Calculated properties

With HSE, we obtain for neutral S_Te in MgCdSTe (No. 25) (32 atoms/cell) a calculated widest band gap in the vicinity of the Fermi level of 1.875 eV and a calculated energy gap between occupied and unoccupied states of 1.875 eV.

Calculations on the (010) surface of GdF3 (Pnma) (10.4 Å film) with HSEsol yield a maximum site-projected spin moment of 6.943 μB.

With HSE06+D3(BJ), we obtain for Cl substituting for S (next to 1 Ta and 2 V) in Ta2WVS8 (Pmm2) (1 in 16) a M_tot per cell of 3.003 μB and a maximum site-projected spin moment of 1.446 μB.

Calculations on the (110) surface plane of Sc4AuGa3 (No. 123) (film 11.8 angstroms in thickness) with HSE (remark: doubtful: it includes the strain energy of another functional's geometry) yield an E_surf of 1.2 J/m2.

Calculations on a two-dimensional crystal of TaSe2 (No. 166) (3 ML) with HSE06+D3(BJ) yield a WF of 4.7 eV. When TaSe2 (P63/mmc) is measured, the work function is 5.5 eV (film, 4 layers, in-situ ultraviolet photoemission).

Calculations on Ca2Rh2Sb (C2/c) with r²SCAN yield a shortest interatomic distance of 2.620 Å.

Calculations on Sb_Pb in laurionite-type HPbOI (25% Sb doping) with optB88-vdW yield a M_tot per cell of 1 μB and a maximum site-projected spin moment of 0.339 μB.

Calculations on Ti5TaCo6 (No. 65) with r²SCAN+rVV10 yield a D(E) averaged from about 0.4 eV below to about 0.4 eV above EF of 0.673 states/eV per atom, a DOS spin polarization near EF of 69.16 % and a maximum site-projected spin moment of 1.434 μB.

Calculations on the (110) surface plane of ZnV2O6 (No. 38) (film 5.6 angstroms in thickness) with r²SCAN yield an E_surf of 0.5 J/m2.

Calculations on Ge substituting for Si in Cu2CdSiS4 (Pmn21) (1 in 4) with SG4 yield a substitution energy of 0.9 eV.

With r²SCAN, we obtain for Cd_V in zircon LuVO4 (1 in every 6 substituted) a substitution energy of 12.5 eV.

With PET-OMat-S (machine-learned potential), we obtain for Ta8Pt (I4/mmm) an enthalpy of formation of -0.2 eV/atom.

Calculations on Mg4PtPdGe2 (No. 187) with GGA-PBEsol yield a volume of 18 Å³/atom.

Calculations on Pd_Au in CaAu4Cd2 (No. 139) (1 in every 16 substituted) with r²SCAN yield a length of lattice vector a of 7.138 Å, a length of lattice vector c of 5.551 Å, a mean dopant-site bond length (CN = 11) of 2.977 Å and a change in average atomic volume of -0.523 %.

With MACE-MPA-0 (machine-learned potential), we obtain for Ba4IrS6 (No. 167) a volume of 28 Å³/atom.

With SCAN+rVV10, we obtain for Li4Rh2AlGa (No. 115) a R at 589 nm of 68.59 %, a n(589 nm) of 1.774 and an optical constant k at λ = 193 nm of 1.058.